DFT results

Q: What does r²SCAN give for Rh2O3 (space group #12)?
A: The volume is 12 A^3/atom.

Task: estimate the r2SCAN+D4 result for NOCl2 (space group #4).
Answer: volume 22 A^3/atom

Task: estimate the PBE result for RbFeO2 (space group #62).
Answer: volume 18 A^3/atom
Measurements on RbFeO2 (Pbca) find a volume of 16.86 Å³/atom (298 K, diffraction).

Task: estimate the r²SCAN result for Hg3(BO3)2 (space group #167).
Answer: volume 14 A^3/atom
Experiment gives it a volume of 13.55 Å³/atom (293 K, diffraction).

Q: What does r²SCAN give for CaLu2O4 (space group Fd-3m)?
A: The volume is 15 A^3/atom.
Measurements on CaLu2O4 (Pnma) find a volume of 13.29 Å³/atom (diffraction).

Q: What does r²SCAN give for HfPdGe (space group F-43m)?
A: The volume is 19 A^3/atom.

Q: What does r2SCAN+rVV10 give for TlRhSn2S6 (space group #63)?
A: The volume is 26 A^3/atom.

Task: estimate the r2SCAN+rVV10 result for SnGe4Te5 (space group #1).
Answer: volume 28 A^3/atom

Task: estimate the r²SCAN result for LiVO3 (space group C2/c) (no spin).
Answer: volume 10 A^3/atom

Task: estimate the optB86b-vdW result for Zr2AgCd (space group #123).
Answer: volume 20 A^3/atom

Task: estimate the PBEsol result for Zr5Ga3Ge (space group #193).
Answer: volume 19 A^3/atom

Q: What does r²SCAN give for Li2MgGeO4 (space group I-4m2)?
A: The volume is 9 A^3/atom.

Q: What does r²SCAN give for K2SrWO5 (space group #129)?
A: The volume is 17 A^3/atom.

Task: estimate the r²SCAN result for Sr2MnGaO5 (space group #1).
Answer: volume 13 A^3/atom
Experiment gives Sr2MnGaO5 (Ima2) a volume of 13.39 Å³/atom (diffraction).

Task: estimate the r²SCAN result for Cs2BiCuI6 (space group R3m).
Answer: volume 46 A^3/atom

Q: What does PBE give for PbAl2O4 (space group #82)?
A: The volume is 15 A^3/atom.
In experiments on PbAl2O4 (P1), the volume is 14.14 Å³/atom (diffraction).

Q: What does r²SCAN give for K2Co(CO3)2 (space group #166)?
A: The volume is 12 A^3/atom.

Q: What does r2SCAN+U give for LaCu3Fe4O12 (space group #204)?
A: The volume is 10 A^3/atom.
In experiments on it, the volume is 10.25 Å³/atom (300 K, diffraction).

Task: estimate the r2SCAN+rVV10 result for Cs7Sn4I3 (space group #215).
Answer: volume 55 A^3/atom

Task: estimate the r²SCAN result for Zr2Ti2O7 (space group #2).
Answer: volume 12 A^3/atom

Q: What does r²SCAN give for Mn2Ni2Zn (space group #44)?
A: The volume is 13 A^3/atom.

Task: estimate the r²SCAN result for Pd2FeAl (space group I4/mmm).
Answer: volume 14 A^3/atom

Q: What does r2SCAN+rVV10 give for KTlCrCl4 (space group #4)?
A: The volume is 27 A^3/atom.

Task: estimate the r2SCAN+rVV10 result for Ba2La6O11 (space group #166).
Answer: volume 17 A^3/atom